NdAlO3 perovskite [R-3c] / r2SCAN+D4 / lattice constant a 5.323 Å / unit cell dimension c 12.885 Å [lab value: a = 5.322, c = 12.916 Å]
Ba4Ag3Ge20 [Pm-3n] / r2SCAN+rVV10 / lattice constant a 10.826 Å [lab value: a = 10.847 Å (clathrate type I, 298 K)]
Cs2CrO4 [Pnma] / r2SCAN0 / V/N 21.1 A^3/atom [lab value: volume = 20.71 Å³/atom (diffraction)]
TeCl4 [C2/c] / DFT-LDA / lattice constant a 16.281 Å / unit-cell edge length b 10.154 Å / unit cell dimension c 14.553 Å / interaxial angle β 116.78 °
zabuyelite (Li2CO3) [C2/c] / optB88-vdW / enthalpy of formation -2.07 eV/atom [lab value: formation enthalpy = -290.64 kcal/mol (298.15 K)]
Li2GeO3 [Cmc2_1] / optB86b-vdW / V/N 10.7 A^3/atom [lab value: volume = 10.66 Å³/atom (diffraction)]
K3GdF6 [P2_1/c] / DFT-LDA / lattice constant a 6.168 Å / unit-cell edge length b 6.447 Å / unit cell dimension c 10.481 Å / interaxial angle β 123.74 ° [lab value: a = 6.376, b = 6.592 Å (single crystal, single-crystal X-ray diffraction, on the paper's own axes)]
NaBaP3O9 [P2_12_12_1] / PBE0 / enthalpy of formation -2.55 eV/atom
rock-salt NbC [Fm-3m] / r2SCANh / TO phonon wavenumber at the Brillouin zone centre 522 cm⁻¹ [lab value: zone-centre TO phonon = 17 THz (zone-centre optical mode, TO and LO not distinguished)]
HgF [I4/mmm] / r2SCAN+rVV10 / lattice constant a 3.592 Å / unit cell dimension c 11.017 Å [lab value: a = 3.67, c = 10.9 Å (D3_1 type)]
NaCl-type CsH / DFT-LDA / enthalpy of formation -0.29 eV/atom [lab value: formation enthalpy = -54.2 kJ/mol, or -0.281 eV per atom (at 298 K, from a table of recommended values)]
CeCoIn5 [P4/mmm] / BLYP / c33 87.7 GPa / c44 23.8 GPa / c66 33.6 GPa
sylvite (KCl) / LAK / TO phonon wavenumber at the Brillouin zone centre 162 cm⁻¹ [lab value: zone-centre TO phonon = 144 cm⁻¹ (298 K, infrared absorption)]
Cs2Hg6S7 [P42nm] / r2SCAN, corrected for spin-orbit coupling / enthalpy of formation -0.55 eV/atom
AlN [F-43m] / RPBE (remark: without LO-TO splitting) / highest phonon wavenumber at q = 0 (without LO–TO splitting) 623 cm⁻¹ [lab value: AlN (F-43m): highest zone-centre phonon = 646 cm⁻¹ (film, infrared spectroscopic ellipsometry)]
D88 Ti5Si3 / HSE06+D3 / shear modulus of a randomly oriented polycrystal 125 GPa / isotropic modulus of elasticity E 304 GPa / isotropic Poisson's ratio 0.211 / c11 359 GPa / c12 136 GPa / c13 60.3 GPa [lab value: shear modulus = 96 GPa (single crystal, Hill average of elastic constants measured by resonance), Young's modulus = 235 GPa (polycrystal, nanoindentation at 50 mN), Poisson's ratio = 0.22 (hexagonal D88 (Mn5Si3 type), single crystal, derived from measured single-crystal elastic constants), C11 = 285 GPa (hexagonal Ti5Si3, 298 K), C12 = 106 GPa (single crystal, rectangular parallelepiped resonance), C13 = 53.4 GPa (single crystal, rectangular parallelepiped resonance)]
triclinic CuWO4, r2SCAN-optimized structure / r2SCAN0 / computed Eg 4.89 eV [lab value: band gap = 2.3 eV (triclinic, wolframite-related, 300 K, optical absorption)]
perovskite NdScO3 / DFT (PBEsol) / shear modulus of a randomly oriented polycrystal 85.3 GPa / isotropic modulus of elasticity E 220 GPa / isotropic Poisson's ratio 0.288 / c11 285 GPa / c12 116 GPa / c13 133 GPa
rhodochrosite (MnCO3) / rVV10, Reuss's bound, as under hydrostatic pressure / B0 102 GPa [lab value: bulk modulus = 114 GPa (rhodochrosite)]
fcc Al / PBEsol, at 300 K with vibrations, on the crystal relaxed again in that / V/N 16.5 A^3/atom [lab value: volume = 16.41 Å³/atom (diffraction)]
Ba2HgS5 [Pnma] / HSE06+D3 / enthalpy of formation -1.39 eV/atom
rocksalt TiN [Fm-3m] / BLYP / lattice constant a 4.294 Å [lab value: a = 4.23 Å]
Li2EuGeS4 [I-42m] / r2SCANh / site-resolved spin magnetic moment of Eu 6.91 μ_B
vacancy-ordered double perovskite Rb2SnBr6 [Fm-3m] / r2SCAN meta-GGA / V/N 34.6 A^3/atom